Benchmark for CsCl-type RbBr (Pm-3m)

### Bulk modulus
| source | value | notes |
|---|---|---|
| PET-OMAD-S (machine-learned potential) | 16.79 GPa | calculated |
| r2SCAN+rVV10 | 20 GPa | calculated |
| PBEsol | 17 GPa | calculated |
| measured | 14.8 GPa | CsCl structure, high-pressure phase, equation-of-state fit extrapolated to zero pressure, high-pressure X-ray diffraction |
| measured | 16.3 GPa | extrapolated to zero pressure, where this structure is unstable, at 300 K, by x-ray diffraction under compression, on a polycrystal |